chalcopyrite-type zinc germanium phosphide / HSEsol / magnetization M: 0.00 μB/atom
HfCr2 [Fd-3m] / r2SCAN+rVV10 / E_form: 0.08 eV/atom
Mg3AsN [I4/mcm] / HSE06 hybrid DFT / calculated energy band gap: 2.24 eV
IrCaB [Pnma] / r2SCAN meta-GGA / shear modulus μ: 20 GPa / Young's modulus E: 55 GPa
titanium silicon carbide MAX phase / r2SCAN, at 300 K with vibrations / r2SCAN volume at 300 K including vibrational effects: 12.13 A^3/atom; vs experimental value: volume 12.06 Å³/atom (diffraction)
wurtz-stannite CdAg2GeS4 / HSE06 hybrid DFT / calculated energy band gap: 1.79 eV; vs experimental value: CdAg2GeS4 (Pna21): band gap 2.32 eV (UV/vis/NIR diffuse reflectance)
AlHf2N MAX phase / r2SCAN meta-GGA / E_form: -1.17 eV/atom
Ni3Zr3Sb4 [I-43d] / r2SCAN meta-GGA / E_form: -0.71 eV/atom
CsCl-type ruthenium monosilicide / r2SCAN meta-GGA / r2SCAN electron-phonon resistivity at 300 K in the lowest-resistivity direction, including any SOC correction: 4.55 micro-ohm cm
Al4Ti8CN3 [P-3m1] / r2SCAN meta-GGA / ω_p,mid/ω_p,max (principal values): 1 / integrated solar absorptance A_sol of an optically flat surface: 48 % / visible light transmittance of a film 10 nm thick: 25 % / −Re(ε)/Im(ε) at a wavelength of 633 nm: 0.00 / spectral reflectance at 633 nm: 44 % / ΔR between polarizations at 633 nm: 6 points
Rb2MnF6 [P63mc] / HSE06 hybrid DFT (remark: the magnetic order is undecided) / max. atomic moment: 2.52 Bohr magnetons / saturation magnetic polarisation J_s: 0.23 T / magnetic energy difference ΔE = E_other − E_FM (lowest-energy other order): 0.0 meV per magnetic atom
Zr2O [P312] / linear response in r2SCAN / λ: 0.61
SnLaO [P4/nmm] / r2SCAN+rVV10 / magnetization M: 0.00 μB/atom
In4Sb3P [P-43m] / HSE06 hybrid DFT / calculated energy band gap: 0.38 eV
V5Ge3C [P6_3/mcm] / r2SCAN meta-GGA / bulk modulus B: 139 GPa
Cd2SeS [I-42d], carriers: both / full matrix elements in PBEsol, on HSE06's bands / electron mobility μ_e (full matrix elements): 640 cm²/Vs / hole mobility calculated with full matrix elements: 43 cm²/Vs
Mg2NiIr5B2 [P4/mbm] / r2SCAN meta-GGA (remark: the magnetic order is undecided) / max. atomic moment: 0.83 Bohr magnetons / saturation magnetic polarisation J_s: 0.00 T / abs(P(E_F)): 0.00 % / magnetic energy difference ΔE = E_other − E_FM (lowest-energy other order): -1 meV per magnetic atom
Y3Ge2 [P4/mbm] / r2SCAN meta-GGA / ω_p,mid/ω_p,max (principal values): 1 / integrated solar absorptance A_sol of an optically flat surface: 53 % / visible light transmittance of a film 10 nm thick: 29 % / −Re(ε)/Im(ε) at a wavelength of 633 nm: 0.00 / spectral reflectance at 633 nm: 46 % / ΔR between polarizations at 633 nm: 0 points
Ta2Ge [Pnma] / r2SCAN, from the Fermi surface / mean plasma energy ħω_p: 3.29 eV
Hf2Ba3O7 [I4/mmm] / B3LYP / cell volume per atom: 16.3 A^3/atom
NiCo2V [R-3m], (01-12)-oriented surface / r2SCAN meta-GGA / γ_surf: 2.61 J m⁻²
Re3Tl2S6 [C2/c] / an optimally tuned hybrid (PBE-based, with a spin-orbit correction) / calculated difference between the minimum direct gap and the fundamental gap with the optimally tuned hybrid functional: 0.14 eV
Cd4TeSe3 [P-43m] / B3LYP, of the electrons alone, at long wavelengths / optical birefringence: 0.000 / n: 2.597
Tl12As [Im-3] / r2SCAN meta-GGA / theoretical density: 10.70 g cm⁻³ / energy relative to competing phases: 37 meV per atom / cohesive energy (E_coh): 2.12 eV/atom / density of states at the Fermi level: 0.49 per eV per atom
Cu2ZnSnTe2Se2 [P1], (02-1) surface / r2SCAN meta-GGA (remark: may be polar) / γ_surf: 0.42 J m⁻²
NaZn2Al4 [Cmmm] / r2SCAN meta-GGA / cell volume per atom: 18.1 A^3/atom
NaLa2TaO6 [P21/c] / r2SCAN meta-GGA / bulk modulus B: 109 GPa
Ir4HfMg3 [Im-3m] / r2SCAN meta-GGA / magnetization M: 0.00 μB/atom
RuGe2 [C2/m] / G0W0 from r2SCAN / hot-electron lifetime at 2 eV (G0W0): 11.2 fs / single-shot GW inelastic MFP of excited electrons at 2 eV: 5.8 nm / single-shot GW inelastic MFP of excited electrons at 5 eV: 2.0 nm / G0W0 quasiparticle lifetime of holes 2 eV below the Fermi level: 13.1 fs / inelastic scattering length of holes at 2 eV in the G0W0 approximation: 3.8 nm
CaSn4Te5 [R-3m], temperature: 900, bands: hse06, carriers: electrons, doping: 19 / strained cells' levels (r2SCAN, without spin-orbit coupling) / electron deformation potential: 3.6 eV
TlIn5S6 [P21/m] / r2SCAN's bands fitted to HSE06's (with spin-orbit coupling) / bandgap of the input band structure (HSE06 with SOC): 1.62 eV
Hf9Mo4Fe [P63/mmc] / r2SCAN meta-GGA / shear modulus μ: 48 GPa / Young's modulus E: 130 GPa